When ordered In2S0.5Se0.5 (C2/m, no. 12) (under biaxial strain of +1% in the (001) plane) is calculated with DFT-r2SCAN, the density of states within about 0.2 eV of the Fermi level is 0.276 states/eV per atom, the energy relative to the unstrained cell is 0.570 meV/atom and the mean in-plane stress, positive in tension is 0.341 GPa.
When ZrNi2As2 (P-3m1, no. 164) is calculated with DFT-r2SCAN, the computed band gap is 0.00 eV.
We ran DFT-HSE06 on AgGaO2 (I-42d, no. 122) and found that its lattice constant a is 5.109 Å, its lattice constant c is 8.397 Å, its density is 6.351 g/cm³, its mean distance to the nearest neighbour is 1.983 Å, its shortest distance from Ga to its first shell of neighbours is 1.846 Å and its longest distance from Ga to its first shell of neighbours is 1.846 Å.
Measurements on BaS3 (P-421m) find a band gap of 2.51 eV (nanostructure, diffuse reflectance). When BaS3 (Aea2) is calculated with DFT-HSE06, the computed band gap is 2.19 eV.
When Li4AgCl5 (R3m) (+1% uniaxial strain along [1-100]) is calculated with optB88-vdW, the computed smallest direct gap is 2.712 eV.
We ran DFT-r2SCAN on SrTiF6 (R-3m, no. 166) and found that its lowest optical phonon at the zone centre (negative if imaginary) is -47.12 cm⁻¹, its mean electronic relative permittivity is 2.518 and its long-wavelength refractive index (mean over directions) is 1.587.
We ran DFT-PBEsol on Tl2SCl6 (Immm) (remark: without LO-TO splitting) and found that its highest zone-center phonon is 344 cm-1.
We ran r2SCAN-L on CuRh3Al4 (Im-3m, no. 229) and found that its volume is 13.3 Å³/atom.
We ran rVV10 on Pb2Ca2IBr7 (Cm) and found that its electron effective mass is 0.63 m_e.
We ran DFT-HSE06 on PbCdSn2Te4 (P2/m, no. 10) (-2.4% uniaxial strain parallel to [001]) and found that its computed band gap is 0.00 eV.
When CsNa2Bi (Pmmn, no. 59) (under an applied pressure of 3 GPa) is calculated with DFT-HSE06, the computed smallest direct gap is 1.058 eV.
We ran LAK on CaScCu2Al2 (P-3m1, no. 164) and found that its formation energy is -0.33 eV/atom.
We ran BEEF-vdW on Sr2Cd3O5 (Cmmm, no. 65) and found that its density of states within about 0.2 eV of the Fermi level is 0.118 states/eV per atom.
We ran MACE-MPA-0 (machine-learned potential) on Mo2Co3Pt (P-6m2, no. 187) and found that its elastic constant C44 is 51.04 GPa, its Poisson's ratio (Hill average) is 0.369, its longitudinal speed of sound in a polycrystal is 5.007 km/s, its transverse speed of sound in a polycrystal is 2.283 km/s and its elastic Debye temperature is 324.2 K.
We ran DFT-PBEsol on Ge3Si6C (Cm, no. 8) (-3% uniaxial strain parallel to [001]) and found that its volume is 18.3 Å³/atom.
We ran rVV10 on NbCdBr4 (C2/m) (remark: doubtful: it relaxed to a cell whose proportions differ from the given one's by over 8%) and found that its lowest optical phonon at the zone centre (negative if imaginary) is 40.24 cm⁻¹.
When KMg4SbBi2 (P4/mmm, no. 123) is calculated with DFT-HSE06, the computed smallest direct gap is 1.229 eV.
We ran rVV10 on Au2P2Se3S (P1) and found that its lowest optical phonon at the zone centre (negative if imaginary) is 49.61 cm⁻¹.
We ran DFT (LDA) on MgPt2Zn3 (Cmmm) and found that its density of states within about 0.4 eV of the Fermi level is 0.316 states/eV per atom.
When CsK4CuO2Se (P4/mmm) (+1.5% uniaxial strain along [001]) is calculated with DFT-r2SCAN, the static dielectric constant is 8.4.
We ran HISS on MgHg2ZnTe4 (P-4m2, no. 115) and found that its computed smallest direct gap is 1.499 eV.
When InAl4P4As (R3m, no. 160) is calculated with DFT-r2SCAN (remark: without LO-TO splitting), the highest zone-center phonon is 471 cm-1.
We ran DFT-PBEsol on CsCdBiCl6 (P312) and found that its elastic constant C33 is 13.20 GPa, its elastic constant C44 is 5.61 GPa, its Poisson's ratio (Hill average) is 0.345, its longitudinal speed of sound in a polycrystal is 2.404 km/s, its transverse speed of sound in a polycrystal is 1.169 km/s and its elastic Debye temperature is 119.2 K.
We ran DFT-PBEsol on Zn2InPN4 (Pmn21) and found that its bulk modulus is 177 GPa.
When LaNi3Cu2 (P6/mmm, no. 191) (under biaxial strain of -2.4% in the (0001) plane) is calculated with DFT-PBEsol, the volume is 13.7 Å³/atom.
We ran DFT-PBEsol on TiVGe (Ima2) (remark: without LO-TO splitting) and found that its highest zone-center phonon is 365 cm-1.
We ran DFT (LDA) on chalcopyrite LiInSe2 and found that its volume is 24.9 Å³/atom.
When Nb3W2V (P4/mmm, no. 123) is calculated with DFT-PBEsol, the elastic constant C33 is 337.2 GPa, the elastic constant C44 is 44.02 GPa, the Poisson's ratio (Hill average) is 0.374, the longitudinal speed of sound in a polycrystal is 5.073 km/s, the transverse speed of sound in a polycrystal is 2.276 km/s and the elastic Debye temperature is 302.6 K.
We ran DFT-PBEsol on AgIn2Ga (Cm, no. 8) (cell parameters taken from AgIn2Sn) and found that its density of states within about 0.2 eV of the Fermi level is 0.414 states/eV per atom, its mean Fermi velocity is 9.527 10⁵ m/s, its Drude plasma energy (mean over directions) is 8.053 eV and its resistivity times mean free path, ρλ (mean over directions) is 9.388 10⁻¹⁶ Ω m².
When Zr2RhHg (P4/mmm, no. 123) is calculated with PET-OMat-S (machine-learned potential), the volume is 19.7 Å³/atom.
We ran PET-MAD-S 1.6 (machine-learned potential) on ordered In0.8Ga0.2N (R-3m, no. 166) (remark: without LO-TO splitting) and found that its highest zone-center phonon is 579 cm-1.
We ran WC on Na2LaBiTe4 (P2/m, no. 10) and found that its computed band gap is 1.27 eV.